Computed values

crystal & symmetry & theory & result & experimental value \\
\hline
Fe4Ga8Sc & I4/mmm, No. 139 & r2SCAN meta-GGA & largest atomic moment 2.27 μB; magnetisation 0.51 T; size of the spin polarisation at Fermi level 35 %; lead of parallel spins over the best other order 15 meV per magnetic atom & - \\
Cu9O8 & P2/m, No. 10 & r2SCAN meta-GGA & energy of formation -0.6 eV per atom & - \\
S3SeW2 & P-6m2, No. 187 & r2SCAN+D4 & density 7.98 g/cm³; energy above competing phases 10 meV/atom & - \\
Tl3TaS4 & I-43m & vdW-DF-cx & density 6.94 g/cm³; energy above competing phases -17 meV/atom & - \\
BaFe2O4 & P-62m, No. 189 & r2SCAN+U & net moment 0.0 μB per atom & - \\
Mn(BF4)F & P4/n & r2SCAN+U+rVV10 & density 3.22 g/cm³; energy above competing phases 11 meV/atom & - \\
Cs2Ge4Hg & Pmmn, No. 59 & r2SCAN+rVV10 & density 5.27 g/cm³; energy above competing phases 18 meV/atom; cohesive energy 2.84 eV/atom & - \\
Ca2CrMnO6 & P2_1/c, No. 14 & r2SCAN meta-GGA & density 4.55 g/cm³; cohesive energy 5.45 eV/atom & - \\
LiCoPO4 & Pnma & r2SCAN+U & calculated least direct gap 3.39 eV & optical gap = 4.6 eV (powder, main absorption edge in diffuse reflectance) \\
NaLi2Cl3 & Cmc21 & r2SCAN meta-GGA & net moment 0.0 μB per atom & - \\
PbUBr & P4/nmm & r2SCAN+rVV10 & calculated band gap 0.0 eV & - \\
GaO4P & Cmm2, No. 35 & r2SCAN meta-GGA & net moment 0.0 μB per atom & - \\
CuRbSe & P6_3/mmc, No. 194 & HSE06 hybrid DFT & calculated least direct gap 1.31 eV & - \\
BrNaO3 & P2_13, No. 198 & DFT (PBE) & volume 16 Å³ per atom & volume = 15.09 Å³/atom (diffraction) \\
Li2PdSi2 & R-3m, No. 166 & r2SCAN meta-GGA & density 3.73 g/cm³; cohesive energy 3.60 eV/atom; states at Fermi level 0.09 per eV per atom & - \\
CrCuO3 & Pnma, No. 62 & r2SCAN+U & volume 9 Å³ per atom & - \\
BiIrMgNaO6 & R3, No. 146 & r2SCAN meta-GGA & largest atomic moment 1.01 μB; magnetisation 0.00 T; lead of parallel spins over the best other order -98.6 meV per magnetic atom & - \\
C2Co2Sr & I4/mmm, No. 139 & r2SCAN meta-GGA & energy of formation 0.0 eV per atom & - \\
Al2Be16C11Si2 & P-3m1, No. 164 & diffusion Monte Carlo on cohesion (with LDA's fixed nodes) & cohesive energy by diffusion Monte Carlo 5.21 eV per atom & - \\
O4Sn3 & P2_1/c, No. 14 & r2SCAN+rVV10 & density 6.22 g/cm³; cohesive energy 4.76 eV/atom & - \\
La2GaAlO6 & R-3 & DFT (PBE) & calculated least direct gap 4.38 eV & - \\
AgCeSi & P6_3mc, No. 186 & r2SCAN meta-GGA & net moment 0.3 μB per atom & - \\
AgBO2 & P2_1/c, No. 14 & r2SCAN+rVV10 & density 5.08 g/cm³; energy above competing phases 79 meV/atom; cohesive energy 5.42 eV/atom & - \\
LiLaTe2 & P3m1 & r2SCAN meta-GGA & net moment 0.0 μB per atom & - \\
Cu2IO6 & C2/m, No. 12 & r2SCAN meta-GGA & largest atomic moment 0.85 μB; magnetisation 0.32 T; size of the spin polarisation at Fermi level 100 %; lead of parallel spins over the best other order 1 meV per magnetic atom & - \\
CdCl6Cs2Pd & Fm-3m, No. 225 & r2SCAN+rVV10 & density 4.30 g/cm³; cohesive energy 3.14 eV/atom & - \\
Ba2Nb3O10Rb & Cmcm, No. 63 & evGW0 & calculated band gap 3.3 eV & - \\
Ca2N4SiZn2 & C2/m, No. 12 & r2SCAN meta-GGA & energy of formation -0.8 eV per atom & - \\
Zr3RhO & Cmcm & DFT (PBEsol) & energy of formation -1.5 eV per atom & - \\
K4P2Zn & R-3m, No. 166 & r2SCAN meta-GGA & calculated band gap 1.3 eV & - \\
GeSc3Si2Ti2 & Cmcm, No. 63 & DFT (PBE) & energy of formation -0.8 eV per atom & - \\
B2CaMnO6 & R-3, No. 148 & r2SCAN+U & net moment 0.0 μB per atom & - \\